DFT (LDA) run on zinc-blende aluminum antimonide, -3% biaxial strain in the (001) plane finished: volume per atom = 27.9 Å³ per atom; vs expt.: unstrained AlSb (F-43m): volume 28.86 Å³/atom (diffraction)
DFT-PBE run on ZnSiS3 (R3c, rhombohedral) finished: direction-averaged hole mass mh (harmonic mean) = 0.659 m₀
DFT-PBEsol run on corundum vanadium(III) oxide (R-3c, rhombohedral) finished: lattice constant a = 4.780 Å, c lattice constant = 14.24 Å, mass per unit volume = 5.297 g/cm3, nearest-neighbor distance averaged over all atoms = 1.949 Å, minimum first-shell coordination distance d_min of V = 1.949 Å, maximum first-shell bond length around vanadium = 2.015 Å; vs expt.: a = 4.951 Å (corundum), density 4.84 g/cm³ (specific gravity)
vdW-DF-cx run on Ni4SiGe3 (Pmn2_1, orthorhombic), +3% uniaxial strain along [001], other dimensions held finished: calculated electronic band gap = 0.00 eV
rSCAN run on Ta6CN2 (P-31m, trigonal), P-31m order with 33% unlike pairs (remark: doubtful: it includes the strain energy of another functional's geometry) finished: configurational energy (P312 ordering taken as zero) = 7.111 meV/atom
DFT-PBE run on Cd2InGaAl2O8 (Pm, monoclinic) finished: ΔEf = -1.89 eV/atom
DFT-PBE run on Sc8AlInN10 (P2/m, monoclinic) finished: calculated electronic band gap = 0.36 eV
TASK run on SiGe (Pmna, orthorhombic), -3% biaxial strain in the (001) plane, other dimensions held finished: calculated direct gap Eg,dir = 1.085 eV
DFT-PBEsol run on LaPd2P2 (I4/mmm, tetragonal), +1.2% biaxial strain in the (001) plane finished: N(E) within ~0.2 eV of EF = 0.310 states/eV per atom, energy difference ΔE with respect to the unstrained lattice = 2.610 meV/atom, average in-plane stress (tensile positive) = 1.980 GPa
DFT-PBE run on LaBiAl2O6 (I-42m, tetragonal) finished: electron effective mass = 0.31 m₀
PET-OMAD-S (machine-learned potential) run on Na3As-type sodium antimonide, -0.75% biaxial strain in the (0001) plane finished: volume per atom = 28.5 Å³ per atom; vs expt.: unstrained Na3Sb (P63/mmc): volume 29.48 Å³/atom (diffraction)
DFT-PBEsol run on wurtzite zinc telluride, started as wurtzite finished: mass per unit volume = 5.731 g/cm3, nearest-neighbor distance averaged over all atoms = 2.627 Å, lattice constant a = 4.281 Å, c lattice constant = 7.047 Å, smallest separation between any zinc atom and another atom = 2.627 Å; vs expt.: a = 4.27, c = 6.99 Å (diffraction); ZnTe (F-43m): density 5.6 g/cm³
MS2 run on Hf2NTe (Pmm2, orthorhombic) finished: ΔEf = -0.78 eV/atom
MACE-MPA-0 (machine-learned potential) run on Sr3AlNbO7 (I4mm, tetragonal) finished: volume per atom = 13.8 Å³ per atom
DFT (r2SCAN) run on SnGeS3Se (P1, triclinic), +3% biaxial strain in the (001) plane, other dimensions held finished: energy difference ΔE with respect to the unstrained lattice = 4.988 meV/atom, average in-plane stress (tensile positive) = 0.890 GPa
DFT (r2SCAN) run on Ta3VO10 (Pm, monoclinic) finished: ΔEf = -2.91 eV/atom
DFT-PBE run on NaLaVO4 (I4mm, tetragonal), spins alternating (101) planes finished: maximum atom-resolved spin moment = 0.778 Bohr magnetons, energy relative to the ferromagnetically initialized configuration = -7.03 meV per V atom
hybrid DFT (HSE06) run on InGaPAs (Pmm2, orthorhombic), -1.5% biaxial strain in the (001) plane finished: calculated electronic band gap = 0.94 eV
rSCAN run on CsCuO (Cmcm, orthorhombic) finished: calculated electronic band gap = 1.34 eV
GFN1-xTB (tight binding) run on β-silicon nitride (P6_3/m, hexagonal), +0.75% uniaxial strain along [0001] finished: electron effective mass = 1.30 m₀; vs expt.: Si3N4 (amorphous): electron mass 0.5 m_e (film, approximate value)
PET-OMAD-S (machine-learned potential) run on ScInAlN3 (C2/m, monoclinic) finished: bulk modulus = 197 GPa
DFT-PBE run on Ti4CrC5 (R-3m, rhombohedral), -1.5% biaxial strain in the (0001) plane, other dimensions held finished: calculated electronic band gap = 0.00 eV
DFT-PBEsol run on Ti4C3 (R-3m, rhombohedral) finished: ΔEf = -0.55 eV/atom
HSEsol run on GeSnS2Se2, sheet, -1.2% uniaxial strain along a shortest lattice vector finished: valence band maximum below the vacuum level = 6.43 eV